{"formula": "NiGa2", "sg": "I4/mmm", "case": "(211) surface, no spin", "xc": "DFT-r2SCAN", "work function [eV]": 4.57}
{"formula": "Tb2CdS4", "sg": "Fd-3m", "xc": "DFT-r2SCAN", "remark": "4f moments left out", "net magnetic moment [μB/atom]": 0.00}
{"formula": "YAl15N16", "sg": "Pmm2", "xc": "DFT-HSE06", "calculated band gap [eV]": 3.74}
{"formula": "Cu3As", "sg": "P63/mmc", "expt.": "Cu3As (P-3c1): volume = 13.48 Å³/atom (diffraction)", "xc": "DFT-r2SCAN", "volume [Å³/atom]": 12.8}
{"formula": "PbZn8Be8Ge15N32", "sg": "P-4", "xc": "B3LYP", "formation energy [eV/atom]": -0.32}
{"formula": "Lu6Y6Ni2CuGa3Ge6", "sg": "P21/m", "xc": "DFT-PBEsol", "density [g/cm³]": 7.86, "energy above competing phases [meV/atom]": 70, "states at Fermi level [per eV per atom]": 0.82}
{"formula": "La3Mo2N6", "sg": "I4/mmm", "xc": "DFT-r2SCAN", "density [g/cm³]": 7.19, "energy above competing phases [meV/atom]": 50, "cohesive energy [eV/atom]": 5.96, "states at Fermi level [per eV per atom]": 0.38}
{"formula": "CoGeSe", "sg": "P21/c", "case": "(100) surface, no spin", "xc": "r²SCAN+rVV10", "surface energy [J/m2]": 1.06}
{"formula": "SrCoSi", "sg": "P4/nmm", "xc": "DFT-r2SCAN", "shear modulus [GPa]": 30, "Young's modulus [GPa]": 74}
{"formula": "Cr3Sb5O16", "sg": "C2/c", "xc": "r²SCAN+U", "shear modulus [GPa]": 101, "Young's modulus [GPa]": 253}
{"formula": "FePd8", "sg": "I4/mmm", "xc": "DFT-r2SCAN", "bulk modulus [GPa]": 186}
{"formula": "Ti25WO53", "sg": "C2", "xc": "r²SCAN+U", "bulk modulus [GPa]": 195}
{"formula": "Lu6Os6Ga16Si", "sg": "Fm-3m", "xc": "MS2", "net magnetic moment [μB/atom]": 0.00}
{"formula": "CdUO4", "sg": "P21/c", "expt.": "CdUO4 (Cmmm): volume = 14.09 Å³/atom (diffraction)", "xc": "r²SCANh", "volume [Å³/atom]": 14.5}
{"formula": "HfTa5O8(PO4)2(P2O7)F3", "sg": "P-1", "xc": "r²SCAN+rVV10", "net magnetic moment [μB/atom]": 0.00}
{"formula": "Ba8SnO6", "sg": "I4/mmm", "case": "(101) surface", "xc": "DFT-r2SCAN", "surface energy [J/m2]": 0.44}
{"formula": "half-Heusler ZrCoSb", "xc": "r²SCAN+rVV10", "volume [Å³/atom]": 18.4}
{"formula": "Ca4NiFeMo2O12", "sg": "P-1", "xc": "r²SCAN+U", "bulk modulus [GPa]": 154}
{"formula": "Ir4Ga", "sg": "I4/mmm", "case": "(001) slab", "xc": "RPBE", "adsorption energy of CO by RPBE [eV]": -0.23}
{"formula": "ZrTaSi", "sg": "I4/mmm", "xc": "DFT-r2SCAN", "volume [Å³/atom]": 18.1}
{"formula": "Ag2O", "sg": "Ibam", "expt.": "Ag2O (Pn-3m): band gap = 1.46 eV (p-type)", "xc": "DFT-HSE06", "calculated band gap [eV]": 0.91}
{"formula": "ScW2Mo", "sg": "P3m1", "case": "(11-22) slab", "xc": "DFT-r2SCAN", "surface energy [J/m2]": 2.65}
{"formula": "Sc3B2C3", "sg": "Cmmm", "xc": "r²SCAN, with faces that a learned potential relaxed and DFT didn't", "formation energy of a 5 nm particle, from slabs that a learned potential relaxed and DFT didn't [eV per atom]": -0.425}
{"formula": "MgV3O7", "sg": "Pnma", "xc": "r²SCAN+U", "shear modulus [GPa]": 40, "Young's modulus [GPa]": 104}